DFT results

| formula | space group | system | method | calculated energy band gap [eV] | experiment |
|---|---|---|---|---|---|
| ordered Cs2Si0.5Ge0.5S3 | No. 8 | - | r2SCAN meta-GGA | 2.95 | - |
| Ga7P4Sb3 | No. 160 | - | HSE06 hybrid DFT | 0.28 | - |
| ordered In0.5Ga0.5N | No. 115 | under biaxial strain of -1% in the (100) plane | HSE06 hybrid DFT | 1.41 | In0.5Ga0.5N (alloy, wurtzite, P63mc): band gap 1.75 eV (film, 295 K, optical absorption) |
| LaZn4In | Cmmm | on the lattice of LaCu4In | r2SCAN meta-GGA | 0.00 | - |
| YPdMgGe2 | No. 119 | - | BEEF-vdW | 0.00 | - |
| T′-lanthanum cuprate | No. 139 | under biaxial strain of -1.5% in the (100) plane | HSE06 hybrid DFT | 0.00 | - |
| VTa3CN3 | No. 156 | - | DFT-LDA | 0.00 | - |
| Zn2PS4 | No. 121 | - | DFT-LDA | 0.00 | - |
| orthorhombic lanthanum tantalate | - | biaxially strained by -3.6% in the (010) plane, cell otherwise fixed | DFT (PBEsol) | 3.43 | - |
| K3Na2AgTe3 | No. 38 | - | DFT (PBEsol) | 1.07 | - |
| Pt5SnP | No. 123 | - | DFT-LDA | 0.00 | - |
| Rb2PtSe2 | No. 71 | under biaxial strain of +3.6% in the (100) plane | DFT (PBEsol) | 0.93 | - |
| BaTiP2S8 | No. 147 | under biaxial strain of +4.5% in the (0001) plane | DD-RSH-CAM | 1.78 | - |
| BaPtIrGe2 | No. 119 | - | HSE03+SOC | 0.00 | - |
| Sr3BeN2O | No. 123 | - | TASK | 2.43 | - |
| KRhS2 | No. 166 | - | HSE06 hybrid DFT | 2.16 | - |
| Ti4GaC2P | No. 187 | - | HSE06 hybrid DFT | 0.00 | - |
| AgCoPd2As2 | No. 115 | - | HISS | 0.00 | - |
| BaHfP2O8 | P-3m1 | -0.75% biaxial strain in the (0001) plane | HSE06 hybrid DFT | 6.28 | - |
| perovskite potassium zinc fluoride | - | - | DFT-LDA | 3.57 | - |
| KAgZn3O4 | No. 8 | under biaxial strain of +1.6% in the (010) plane | rev-vdW-DF2 | 0.24 | - |
| c-zirconium(IV) nitride | - | under biaxial strain of -1% in the (001) plane | HSE06 hybrid DFT | 1.51 | unstrained Zr3N4 (cubic (c-Zr3N4), I-43d): band gap 1.6 eV |
| Sn2SiSe6 | No. 148 | - | r2SCAN+rVV10 | 0.73 | - |
| AlBN2 | No. 160 | uniaxially strained by +1.6% along [0001], zero transverse strain | M11 | 9.59 | - |